Simulation summary

HSE06@PBE gives Mg4Ta2Se9 in P-3c1 a calculated band-gap energy of 1.4 eV.

HSE06@PBE predicts that AuAsF4 in Cmmm (on the lattice of AuSbF4) has a calculated direct band gap of 2.265 eV.

DFT-r2SCAN gives Ga8P3As5 in P2 (-1.5% uniaxial strain along [100]) a lattice constant a of 7.780 Å, a unit-cell parameter b of 5.617 Å, a c lattice constant of 8.800 Å, a ρ of 4.933 g cm⁻³, a mean nearest-neighbour (NN) spacing of 2.387 Å and a distance from phosphorus to the closest atom in its first coordination shell of 2.358 Å.

SCAN predicts that WReS2Se2 in P-6m2 (at 4 GPa) (remark: doubtful) has a total density of states (TDOS) at E_F of 0.325 states/eV per atom.

DFT-r2SCAN gives Ge5SnSiC5 in Pm (+0.5% uniaxial strain along [010]) a density of states within about 0.4 eV of the Fermi energy of 0.122 states/eV per atom.

RPBE predicts that Pb3BeS3Se in R3m has a direction-averaged hole mass m_h (harmonic mean) of 0.717 m₀.

GFN1-xTB (tight binding) gives ordered Ge0.75Si0.25 in P21/m a mean atomic volume of 24 Å³/atom.

LDA+U predicts that In3Gd in Pm-3m has a net magnetization of 1.8 μB per atom.

DFT-PBE predicts that AlSc3YN5 in R3m has an enthalpy of formation of -1.6 eV per atom.

HSE06@PBE predicts that CaF2 in P42/mnm (+1.2% biaxial strain in the (001) plane) has a calculated direct band gap of 8.911 eV. In the lab, unstrained CaF2 (fluorite, Fm-3m) shows a smallest direct gap of 11.7 eV (single crystal, Γ15-Γ1 interband transition, above exciton peak, reflection spectra).

DFT-PBEsol gives HfSi2CGe2 in P3m1 (remark: doubtful: the cells may differ in a second way, such as a distortion that only some of them made, so their differences needn't come from the stated change) a ρ of 6.699 g cm⁻³, a mean nearest-neighbour (NN) spacing of 2.213 Å, a lattice constant a of 3.126 Å, a c lattice constant of 11.48 Å and a mean Hf-site bond distance (CN = 4) of 2.783 Å.

DFT-PBEsol predicts that Sr4Bi3 in I-43d (-1.2% uniaxial strain along [111]) has a lattice constant a of 10.03 Å, a ρ of 6.437 g cm⁻³, a mean nearest-neighbour (NN) spacing of 3.357 Å, a distance from strontium to the closest atom in its first coordination shell of 3.355 Å, a maximum distance from Sr to its first-shell neighbors of 3.839 Å and a strain averaged over the two transverse directions of 0.422 %. When unstrained Sr4Bi3 (I-43d) is measured, a = 10.101 Å (single crystal, single-crystal X-ray diffraction).